Task: estimate the HSE06 hybrid DFT result for La3Pd2Ge2 in Immm.
Answer: near-Fermi-level density of states (DOS, window half-width ≈ 0.2 eV) 0.593 states/eV per atom

Q: What does PET-OMat-S+D3(BJ) (machine-learned potential) give for CsVN2 in Fd-3m (+1% uniaxial strain along [110])?
A: The strain energy E$_s$ is 0.688 meV/atom and the axial stress under uniaxial loading (tensile positive) is 1.205 GPa.

Q: What does SevenNet-l3i5 (machine-learned potential) give for Mn$_4$GaGe$_3$ in R3?
A: The average volume per atom is 13.6 Å³ per atom.

Task: estimate the DFT (PBEsol) result for GeSe in P6$_3$/mmc (-2.4% (10-10) biaxial strain).
Answer: near-Fermi-level density of states (DOS, window half-width ≈ 0.2 eV) 0.252 states/eV per atom, average Fermi velocity 4.944 10⁵ m/s, strain energy E$_s$ 8.065 meV/atom and average of the two in-plane principal stresses (tension taken as positive) -2.584 GPa

Task: estimate the DFT (PBEsol) result for Ti$_2$Ta$_5$ in I4/mmm (-2.4% (100) biaxial strain).
Answer: computed bandgap 0.00 eV

Task: estimate the MACE-MPA-0 (machine-learned potential) result for RuAuF$_6$ in R-3.
Answer: c$_{11}$ 16.85 GPa, c$_{12}$ 15.61 GPa, c$_{13}$ 15.43 GPa, c$_{33}$ 29.42 GPa and c$_{44}$ -6.36 GPa

Q: What does rVV10 give for C$_4$H$_5$NO$_3$ in P2$_1$2$_1$2$_1$ (under 2 GPa) (remark: doubtful)?
A: The harmonic mean of the directional hole effective masses is 6.994 m_0.

Task: estimate the HSE06 hybrid DFT result for YRh2GaSi in P4/nmm.
Answer: near-Fermi-level density of states (DOS, window half-width ≈ 0.2 eV) 0.493 states/eV per atom, isotropic shear modulus μ (Hill approximation) 47.53 GPa, isotropic Young's modulus in the Voigt–Reuss–Hill (VRH) scheme 129.5 GPa, c$_{11}$ 201.6 GPa, c$_{12}$ 138.1 GPa and c$_{13}$ 134.1 GPa

Q: What does DFT-LDA give for MgAuSb in F-43m (+2% (001) biaxial strain)?
A: The near-Fermi-level density of states (DOS, window half-width ≈ 0.2 eV) is 0.175 states/eV per atom, the average Fermi velocity is 6.951 10⁵ m/s, the strain energy E$_s$ is 4.333 meV/atom and the average of the two in-plane principal stresses (tension taken as positive) is 1.711 GPa.

Q: What does BLYP give for ZrTiN$_2$ in C2?
A: The near-Fermi-level density of states (DOS, window half-width ≈ 0.4 eV) is 0.427 states/eV per atom.

Q: What does r2SCAN meta-GGA give for Mg$_4$ZnCdO$_6$ in C2?
A: The computed bandgap is 2.69 eV.

Task: estimate the r2SCAN+D3(BJ) result for CH6F6N3Sb in R-3m.
Answer: average electron effective mass 0.95 m_0

Q: What does PBEsol+D3(BJ) give for K$_3$AlF$_6$ in R-3?
A: The computed bandgap is 6.87 eV.

Q: What does GW (G0W0@HSE06) give for K$_2$In$_2$IBr$_5$ in P1?
A: The computed bandgap is 2.36 eV.

Task: estimate the optB88-vdW result for VMo3Se5Te3 in P3m1.
Answer: magnetization M 0.08 μB/atom

Q: What does HSE06+D3 give for Sb$_2$OS$_2$ in C2/m?
A: The average volume per atom is 21.9 Å³ per atom.
As measured, Sb2OS2 (P-1) has a volume of 22.01 Å³/atom (diffraction).

Task: estimate the HSE06 hybrid DFT result for zircon GdVO$_4$ (+1.5% [110] uniaxial strain).
Answer: computed bandgap 4.44 eV

Q: What does HSE06 hybrid DFT give for SrRuO$_3$ in P2$_1$/m?
A: The average volume per atom is 12.4 Å³ per atom.
In experiments on SrRuO3 (Pnma), the volume is 12.08 Å³/atom (diffraction).

Q: What does DFT (PBEsol) give for Li$_3$PO$_4$ in P-43m?
A: The computed bandgap is 5.44 eV.
Experimentally, Li3PO4 (Pnma) has an optical gap of 8.37 eV (single crystal, 78 K, optical absorption edge at K = 100 cm-1).

Task: estimate the r2SCAN meta-GGA result for La$_3$TiSb$_5$ in P6$_3$/mcm (-3% [11-20] uniaxial strain).
Answer: average volume per atom 27.8 Å³ per atom

Q: What does HSE06 hybrid DFT give for TlSbF$_6$ in R-3 (remark: doubtful: it includes the strain energy of another functional's geometry)?
A: The formation energy per atom is -2.35 eV atom⁻¹.

Task: estimate the DFT-LDA result for Ag$_3$SeH in Pm-3m.
Answer: formation energy per atom 0.05 eV atom⁻¹

Task: estimate the OFR2 result for Co$_2$PtPdSi$_2$ in P-4m2.
Answer: formation energy per atom -0.45 eV atom⁻¹

Task: estimate the HSE06@PBE result for Ba$_2$HfO$_4$ in I4/mmm (+0.5% (110) biaxial strain).
Answer: computed minimum direct band gap 5.172 eV